- Ba₂S₄Zr [I4/mmm, no. 139]: r2SCAN+rVV10 E_coh 5.50 eV/atom
- K3B6O10Cl [R3m]: SCAN ΔEf -2.59 eV/atom
- AgTe [Pnma, no. 62]: optB86b-vdW cell length a 19.959 Å, cell length b 8.932 Å, lattice parameter c 4.630 Å [observed: a = 20.1, b = 8.882, c = 4.614 Å (diffraction, on the paper's own axes)]
- dicalcium cuprate [Immm, no. 71]: revTPSS spin magnetic moment μS on the copper atom 0.35 μ_B [observed: ordered moment = 0.1 μB (for Cu, approximate value)]
- CaZn₂ [Imma, no. 74]: PBE+D3 G_iso 26.9 GPa, Young's modulus of a randomly oriented polycrystal 68.7 GPa, Poisson's ratio (polycrystalline average) 0.276, elastic stiffness constant C11 116 GPa, elastic stiffness constant C12 14.8 GPa, elastic stiffness constant C13 35.5 GPa
- CdI2-type MgI2 [P-3m1]: rVV10 cell length a 4.203 Å, lattice parameter c 6.840 Å [observed: a = 4.14 Å (CdI2 type)]
- CsHoTe₃Zn [Cmcm, no. 63]: AM05 volume 35.9 Å³ per atom [observed: volume = 35.31 Å³/atom (153 K, diffraction)]
- Na2Mg(CO3)2 [R-3]: revPBE+D3 volume 10.6 Å³ per atom [observed: volume = 10.54 Å³/atom (diffraction)]
- w-aluminium nitride: HSE06+D3 calculated Eg 5.83 eV [observed: band gap = 6.2 eV (wurtzite, 300 K, direct)]
- hexagonal gallium monosulfide: PBE electronic dielectric constant 5.29 [observed: electronic permittivity = 6.7 (hexagonal, in the basal plane)]
- Ni2TiAl [Fm-3m]: PBE ΔEf -0.63 eV/atom
- cubic cerium(IV) oxide: LDA electronic dielectric constant 7.72 [observed: electronic permittivity = 5.31 (fluorite)]
- CuAs2O4 [P42/mbc]: B3LYP elastic stiffness constant C33 152 GPa, elastic stiffness constant C44 11.7 GPa, elastic stiffness constant C66 8.9 GPa
- LiBaF3 [Pm-3m], on the r2SCAN structure: r2SCAN with independent particles and G0W0's gap, at long wavelengths refractive index (RI) 1.51, refractive index anisotropy (Δn) 0.000 [observed: refractive index = 1.5 (at 589 nm)]
- cubic perovskite europium titanium oxide: vdW-DF2 bulk modulus K 165 GPa [observed: bulk modulus = 180.9 GPa (cubic perovskite, powder, 300 K, high-pressure x-ray diffraction)]
- Ag2Nb(S2)(P2S6) [Pnma], on the r2SCAN structure: mBJ calculated smallest direct gap 2.15 eV
- kieserite-type FeSO₄·H₂O: r2SCAN+rVV10 volume 9.9 Å³ per atom [observed: volume = 10.12 Å³/atom (298 K, diffraction)]
- GeLi₂PbS₄ [I4̄2m, no. 121]: rev-vdW-DF2 cell length a 6.524 Å, lattice parameter c 7.832 Å [observed: a = 6.522, c = 7.76 Å]
- Ba6SbB3S12 [P21/c], on the r2SCAN+rVV10 structure: HSE06 with spin-orbit coupling calculated Eg 3.35 eV
- hexagonal hafnium diboride: LDA bulk modulus K 275 GPa [observed: bulk modulus = 282 GPa (powder, radial X-ray diffraction under pressure)]
- NaVSi2O6 [C2/c]: HSE06 spin magnetic moment μS on the vanadium atom 1.52 μ_B
- Li2WO4 [R-3]: MS2 ΔEf -2.27 eV/atom [observed: formation enthalpy = -1604 kJ/mol (trigonal)]
- BaSn₅ [P6/mmm, no. 191]: LAK cell length a 5.507 Å, lattice parameter c 7.411 Å [observed: a = 5.368, c = 7.097 Å (hexagonal, AlB2-derived variant, 300 K, powder x-ray diffraction with Si internal standard)]
- alpha-trimagnesium diantimonide: revPBE+D3 volume 24.7 Å³ per atom [observed: volume = 26.18 Å³/atom (diffraction)]
- PrPt [Pnma, no. 62]: MACE-MPA-0 (a learned potential that was trained on PBE), at its own relaxed structure and not DFT's volume 24.9 Å³ per atom
- TbPO4 [I41/amd]: optB88-vdW, under hydrostatic pressure bulk modulus K 145 GPa
- niobium(V) iodide [P1̄, no. 2]: LAK ΔEf -0.50 eV/atom [observed: NbI5 (phase not stated): formation enthalpy = -268.6 kJ/mol, or -0.464 eV/atom (298 K)]
- hauerite (MnS2) [Pa-3]: B3LYP G_iso 34.1 GPa, Young's modulus of a randomly oriented polycrystal 86.0 GPa, Poisson's ratio (polycrystalline average) 0.261, elastic stiffness constant C11 102 GPa, elastic stiffness constant C12 38.7 GPa, elastic stiffness constant C13 38.7 GPa
- AlAu₂Hf [Fm3̄m, no. 225]: PBEsol ΔEf -0.54 eV/atom
- Na₂O₁₂Se₄Zn₃ [C2/c, no. 15]: optB88-vdW volume 14.3 Å³ per atom [observed: volume = 14.16 Å³/atom (293 K, diffraction)]
- CeP₂S₇Tl₂ [P2₁/c, no. 14]: revPBE (remark: it relaxed far from the starting structure) magnetization M 0.08 μB/atom
- neodymium ditelluride [P4/nmm, no. 129]: r2SCAN-L volume 31.1 Å³ per atom [observed: volume = 29.30 Å³/atom (diffraction)]